First-principles data

Crystal	Space group	System	expt.	Functional	Remark	Highest phonon wavenumber at q = 0 (without LO–TO splitting) [cm⁻¹]
PbSiC2	P63mc	-	-	PBE+D3	without LO-TO splitting	878
ordered In0.5Ga0.5Sb	P3m1	(0001) plane strained biaxially by +2%, remaining dimensions unchanged	-	CHGNet 0.3.0 (machine-learned potential)	without LO-TO splitting	157
Sr2InMnO5F	Pmmm	-	-	PBEsol	not the ground state; without LO-TO splitting	841
LiOH	P4/nmm	-0.75% uniaxial strain along [100]	unstrained LiOH (P4/nmm): highest zone-centre phonon = 3678 cm⁻¹ (powder, infrared absorption)	PBE+D3(BJ)	without LO-TO splitting	3783
TiYAl2O6	Imm2	-	-	MACE-MPA-0+D3(BJ) (machine-learned potential)	without LO-TO splitting	781
TiO2	P3221	-	TiO2 (rutile, P42/mnm): highest zone-centre phonon = 826 cm⁻¹ (single crystal, B2g mode)	PBEsol	without LO-TO splitting	975
B2 TiRu	Pm-3m	+0.8% biaxial strain in the (110) plane	-	SevenNet-l3i5 (machine-learned potential)	without LO-TO splitting	158
TaSe2	P63/mmc	-	-	PBE+D3(BJ)	without LO-TO splitting	264